Simulation summary

HSE06 predicts that Zn₃SSeTe (Cm, no. 8) has a theoretical band gap of 2.0 eV. r2SCAN+D3(BJ) gives a two-dimensional (2D) nanosheet of SnSe₂ (tin diselenide) (two monolayers in the same orientation, selenium above tin) an ionization potential of 6.3 eV. PBE+D3+SOC predicts that a two-dimensional (2D) nanosheet of Ga₂SeS (bilayer, one layer rotated by 180°, S at the hollow site) (remark: doubtful) has an electron affinity of 3.7 eV. HSE06@PBE gives a two-dimensional (2D) nanosheet of In₂SeS (double layer, interlayer rotation 180°, Se at the S top site) a theoretical smallest direct gap of 2.070 eV. PBEsol+D3 predicts that rhombohedral Bi (R-3m) has a theoretical band gap of 0.0 eV. Experiment gives Bi (R-3m) a smallest direct gap of 0.01 eV (semimetal, gap at L point, approximate). r2SCAN+rVV10 gives a two-dimensional (2D) nanosheet of WSSe (bilayer, one layer rotated by 180°, S at the hollow site) (remark: doubtful) an ionization potential of 4.6 eV. r2SCAN predicts that Ni₂GaAl (P4/mmm, no. 123) has a density of states within about 0.4 eV of the Fermi level of 0.433 states/eV per atom. LDA gives a two-dimensional (2D) nanosheet of WSTe (two monolayers in the same orientation, sulfur above tungsten) a binding energy of the two layers of 0.235 J/m². PBE+D3(BJ) gives a two-dimensional (2D) nanosheet of Zn₂AsBr (remark: doubtful: the gap is so narrow that the bands may be crossed or inverted) a theoretical band gap of 0.1 eV. PBEsol predicts that TiSe2 (I-42d) has a density of 4.229 g/cm³, a mean distance to the nearest neighbour of 2.390 Å, a lattice constant a of 5.582 Å, a lattice constant c of 10.38 Å and a mean distance from Ti to its 4 nearest neighbours of 2.390 Å. Experimentally, TiSe2 (hexagonal, P-3m1) has a density of 5.26 g/cm³. r2SCAN predicts that a sheet of MoSe2 (two layers, turned 180°, Se over a hollow) has an electron affinity of 4.0 eV. LDA gives PdRh (Pmmn, no. 59) ((2+2) SL) a volume of 14 Å³ per atom. PBE predicts that W₂HfTiO₈ (Pmma, no. 51) ((2+2) SL) has a formation energy of -2.4 eV per atom. r2SCAN predicts that SnCl₄ (tin tetrachloride) (P2/c, no. 13) (remark: doubtful) has a hole mass (harmonic mean over directions) of 1.980 m_e. HSE03 gives a sheet of MoS2 an ionization potential of 6.3 eV. HSE06@PBE predicts that Zn₂Cd₂S₂TeSe (Fmm2, no. 42) ((1+1) SL) has a theoretical band gap of 1.6 eV. PBE gives PdPtSi₂ (P2₁/m, no. 11) ((1+1) SL) (remark: doubtful: the average over energy may be far from the value at the Fermi level itself, and can even change the other way) a density of states within about 0.4 eV of the Fermi level of 0.247 states/eV per atom. r2SCAN gives NiAs-type chromium monotelluride a density of states within about 0.4 eV of the Fermi level of 0.447 states/eV per atom, a spin polarisation near the Fermi level of 55.28 % and a largest spin moment on one atom of 3.827 μB. When it is measured, the ordered moment is 2.45 μB (NiAs type, for Cr). r2SCAN gives Ta₂NbVC₄ (P6̄m2, no. 187) ((1+1) SL) (remark: doubtful: it includes the strain energy of another functional's geometry) a formation energy of -0.2 eV per atom. r2SCAN predicts that YRhAs (I4₁md, no. 109) has a volume of 20 Å³ per atom. r2SCAN+D3(BJ) gives rock-salt AgCl (Fm-3m) a volume of 21 Å³ per atom. As measured, it has a volume of 21.33 Å³/atom (diffraction). PBE predicts that Hf₂Zr₂H₇O (Cmm2, no. 35) ((1+1) SL) has a volume of 9 Å³ per atom. PBE predicts that FeB (Pnma) has a net magnetic moment of 0.6 μB per atom. Measurements on FeB (Pnma) find a saturation moment per atom of 0.56 μB (extrapolated to 0 K). TPSS predicts that KGeSb (P6₃mc, no. 186) has a mean electron effective mass of 0.07 electron masses.